With HSE06@PBE, we obtain for orthorhombic BiF3 (ε_biax = -3% in the (001) plane) a calculated band gap of 5.85 eV. Calculations on O4SiTi (Cmmm) with HSE06 yield a calculated band gap of 2.68 eV. Calculations on Al3AsSb2 (I-4m2) with optB88-vdW yield a calculated band gap of 0.96 eV. With LDA, we obtain for Cd2O6SnTi (R3) ((0001) plane strained biaxially by +2%, remaining dimensions unchanged) a calculated band gap of 1.88 eV. Experimentally, Al0.5Ga1.5O3 (alloy, monoclinic beta, C2/m) has a band gap of 5.15 eV (film, XPS energy loss onset). Calculations on AlGa3O6 (Cm) with PBEsol yield a calculated band gap of 2.64 eV. With HSE06@PBE, we obtain for LaO6Pb2Ta (C2/m) (at the lattice parameters of Ba2LaTaO6) a calculated band gap of 2.92 eV. Calculations on Ca3Ga2O5Cl2 (I4/mmm) with LDA yield a calculated band gap of 2.84 eV. Calculations on Cd3HgS4 (P3m1) (-1% uniaxial strain along [11-20]) with TPSS yield a calculated band gap of 0.69 eV.